[RPBE] Sc3In2N5 (I4/mmm), +2% biaxial strain in the (001) plane: calculated energy gap = 0.6 eV
[GW (G0W0 from PBE)] ordered CsBr0.5I0.5 (P4/mmm, No. 123): calculated energy gap = 5.8 eV
[PBEsol] GeSiO4 (F-43m): calculated energy gap = 4.3 eV
[PBE+D3(BJ)] InGaAlN3 (Cc, No. 9), +1.2% biaxial strain in the (100) plane: calculated energy gap = 1.6 eV
[LDA] ordered NiGe0.5Si0.5 (P21/m, No. 11), -2.4% biaxial strain in the (001) plane: calculated energy gap = 0.0 eV
[HSE06] Hf2ZrTiO8 (Cmm2, No. 35), -2% uniaxial strain along [100]: calculated energy gap = 4.2 eV
[HSE06@PBE] ordered Ga0.5Al0.5As (P3m1, No. 156): calculated energy gap = 1.5 eV
[HSE06+D3(BJ)] ScSiGeNbO8 (I-4m2, No. 119): calculated energy gap = 4.9 eV
[PBE] AuLiTe4 (P2/c, No. 13), on the lattice of AuAgTe4 (remark: doubtful: the gap is so narrow that the bands may be crossed or inverted): calculated energy gap = 0.1 eV
[HSE06@PBE] Y3Ga2Al3N8 (Pm, No. 6): calculated energy gap = 2.5 eV
[HSE06@PBE] ordered Ge0.5Si2.5N4 (Pm, No. 6), +2% uniaxial strain along [100]: calculated energy gap = 5.4 eV
[GW (G0W0 from PBE)] rocksalt lithium chloride: calculated energy gap = 9.2 eV; vs measured: band gap = 9.5 eV (approximate, exciton absorption not clearly separated, optical absorption)
[rSCAN] AuCu3-type ScIn3 (Pm-3m): calculated energy gap = 0.0 eV
[LDA] Hf3Ti3AuAl2 (Amm2, No. 38): calculated energy gap = 0.0 eV
[r2SCAN] CuAl2-type AgIn2, +1.6% biaxial strain in the (001) plane, other dimensions held: calculated energy gap = 0.0 eV; vs measured: unstrained AgIn2 (C16, I4/mcm): band gap = 0 eV (a metal, no gap)
[SCAN] Hf2Mo2CN3 (R-3m, No. 166): calculated energy gap = 0.0 eV
[HSE06@PBE] zirconium silicate (ZrSiO4) (F-43m, No. 216): calculated energy gap = 6.5 eV; vs measured: ZrSiO4 (I41/amd): band gap = 7.1 eV (estimate from synchrotron-excited luminescence spectra)
[rVV10] SnZnSeTe (Pm, No. 6): calculated energy gap = 0.0 eV
[r2SCAN] ordered Mo0.5W0.5S2 (P-6m2, No. 187): calculated energy gap = 0.9 eV; vs measured: Mo0.5W0.5S2 (alloy, P63/mmc): band gap = 1.4 eV (photoluminescence at ambient conditions)
[HSE06] ordered Cd0.75Hg0.25Se (R-3m, No. 166): calculated energy gap = 0.0 eV
[r2SCAN] SnCdSe2 (R-3m, No. 166), on the lattice of SnHgSe2: calculated energy gap = 0.0 eV
[LDA] HS (P63mc, No. 186): calculated energy gap = 0.0 eV
[PBE] ordered GaAs0.5Sb0.5 (Pmn21, No. 31): calculated energy gap = 0.0 eV; vs measured: GaAs0.5Sb0.5 (alloy, F-43m): band gap = 0.81 eV
[GW (G0W0 from PBE)] Sb2SeTe2 (R3m, No. 160): calculated energy gap = 0.2 eV; vs measured: Sb2SeTe2 (R-3m): band gap = 0.34 eV (296 K, optical transmission)